DFT results

Hf5RhCo4 in P4/mmm was studied in DFT-PBEsol, where its ΔE_f equals -0.5 eV per atom.
Within DFT-PBEsol, Na4NpO5 in I4/m is found to have a C44 of 43.34 GPa, a maximum site-projected spin moment of 0.921 μB, a ν_VRH of 0.223, an isotropic aggregate V_P of 4.283 km s⁻¹, a polycrystalline transverse sound velocity of 2.558 km s⁻¹ and a Debye characteristic temperature from elastic data of 358.5 K.
Ba2FeNi3P8 in No. 115 was studied in DFT (LDA), where its DOS within ~0.4 eV of E_F equals 0.520 states/eV per atom, its degree of spin polarisation around E_F equals -10.08 % and its maximum site-projected spin moment equals 0.798 μB.
Within DFT-PBEsol, a freestanding sheet of H2CoO2 (spins 120° order) is found to have a calculated energy band gap of 0.0 eV.
Within r²SCAN-L, Rb2MnFeC6N6 in No. 225 (-1% uniaxial strain along [111]) is found to have a net spin moment of 0.1 μ_B/atom.
NiAgB2Cl8 in No. 164 was studied in DFT (r2SCAN), where its volume per atom equals 22 Å^3/atom.
Within DFT (r2SCAN), ordered CaMg0.5Zn1.5Ag2 in No. 115 is found to have a ρ_calc of 5.865 g/cm^3, an avg. NN distance r_NN of 2.740 Å, a unit cell dimension a of 4.182 Å, a lattice parameter c of 11.85 Å and a mean first-shell distance at the Zn site of 2.653 Å.
ScWF6 in No. 225 was studied in optB88-vdW, where its K_0 equals 102 GPa.
PbAg2IrF8 in No. 10 was studied in DFT-PBEsol, where its net spin moment equals 0.1 μ_B/atom.
Within DFT-PBEsol, La2YBiTe2 in No. 44 (-1.2% uniaxial strain along [001]) is found to have a DOS within ~0.2 eV of E_F of 0.549 states/eV per atom, a strain energy of 0.725 meV/atom and a uniaxial tensile stress (negative in compression) of -0.591 GPa.
ZrPo in No. 194 was studied in DFT (r2SCAN), where its average electron speed at the Fermi level equals 1.725 10⁵ m/s.
Experimentally, unstrained C4H8I4Sn (P-421c) has a volume of 19.25 Å³/atom (298 K, diffraction). C4H8I4Sn in No. 114 (+1.5% biaxial strain in the (110) plane) was studied in HSE06+D3, where its volume per atom equals 20 Å^3/atom.
Within PET-MAD-S 1.6 (machine-learned potential), ZrNbIr10 in No. 12 is found to have a shear modulus (VRH average) of 177.9 GPa, an aggregate Young's modulus Y (VRH) of 433.8 GPa, a ν_VRH of 0.219, an isotropic aggregate V_P of 5.026 km s⁻¹, a polycrystalline transverse sound velocity of 3.014 km s⁻¹ and a Debye characteristic temperature from elastic data of 403.6 K.
HfNb5CrN7 in No. 107 was studied in MACE-MPA-0 (machine-learned potential), where its volume per atom equals 11 Å^3/atom.
Within HISS, CoPdAuAgSn4 in Cm is found to have a calculated energy band gap of 0.0 eV.
SnSb2O6 in No. 15 was studied in DFT (r2SCAN), where its distance from O to its farthest first-shell neighbor equals 2.097 Å.
Within M06-SX, full-Heusler TiFe2Ge in No. 225 is found to have a calculated smallest direct gap of 2.444 eV.
RbMgCuTe2 in No. 119 was studied in PET-MAD-S 1.6 (machine-learned potential), where its ΔE_f equals -0.9 eV per atom.
Within DFT (LDA), rhombohedral Ba2BiSbO6 is found to have a ΔE_f of -2.4 eV per atom.
Li2BeSiTe4 in No. 42 was studied in DFT (r2SCAN), where its volume per atom equals 27 Å^3/atom.
Within DFT (LDA), YB in Cmcm is found to have a DOS within ~0.2 eV of E_F of 0.653 states/eV per atom and an average electron speed at the Fermi level of 4.001 10⁵ m/s.
LaSm3N4 in No. 221 (-3.6% uniaxial strain along [110], other dimensions held) was studied in PET-OMat-S (machine-learned potential), where its strain energy equals 18.39 meV/atom and its uniaxial tensile stress (negative in compression) equals -10.03 GPa.
Ba2Zn2As2O in I4/mmm was studied in MACE-MPA-0 (machine-learned potential), where its lowest optical phonon frequency at Γ (imaginary shown as negative) equals -94.16 cm⁻¹.
La2Li3AlSn4 in No. 115 was studied in DFT-PBEsol, where its R(589 nm) equals 52.39 %, its refractive index at 589 nm equals 3.951, its extinction coefficient κ (λ = 589 nm) equals 2.947, its refractive index at 193 nm equals 0.725 and its extinction coefficient κ (λ = 193 nm) equals 2.083.
Within BEEF-vdW, Cs2UO2I4 in No. 12 (remark: doubtful) is found to have a reciprocal of the direction-averaged inverse hole effective mass of 1.627 m_e.
Fe2Pt3Ni7 in No. 12 was studied in r²SCAN+rVV10, where its calculated energy band gap equals 0.0 eV.
Within RPA@r²SCAN, IrNiSi in No. 129 is found to have a ΔE_f of -0.4 eV per atom.
In the lab, unstrained Al (Fm-3m) shows a volume of 16.60 Å³/atom (diffraction). Within EAM (force field), dhcp aluminium in No. 194 (+2.25% biaxial strain in the (0001) plane) is found to have a volume per atom of 17 Å^3/atom.
C2N2S2Se in No. 62 (at 1 GPa) was studied in PBE0-1/3, where its calculated energy band gap equals 4.5 eV.
C2H8N4O3 in P21/c (at 2 GPa) was studied in vdW-DF-C09 (remark: doubtful), where its conduction-band effective mass equals 2.32 m_e.
Hf3FeCu in Fmmm was studied in DFT-PBEsol, where its calculated energy band gap equals 0.0 eV.
When unstrained HgS (cinnabar, P3121) is measured, the longitudinal speed of sound is 2.4 km/s and the transverse speed of sound is 1.27 km/s. When unstrained HgS (phase not stated) is measured, the Debye temperature is 152 K (calorimetric, extrapolated to 0 K). mercury(II) sulfide in No. 160 (on the lattice of CdS) was studied in DFT (r2SCAN), where its C44 equals 10.98 GPa, its ν_VRH equals 0.407, its isotropic aggregate V_P equals 3.308 km s⁻¹, its polycrystalline transverse sound velocity equals 1.308 km s⁻¹ and its Debye characteristic temperature from elastic data equals 150.2 K.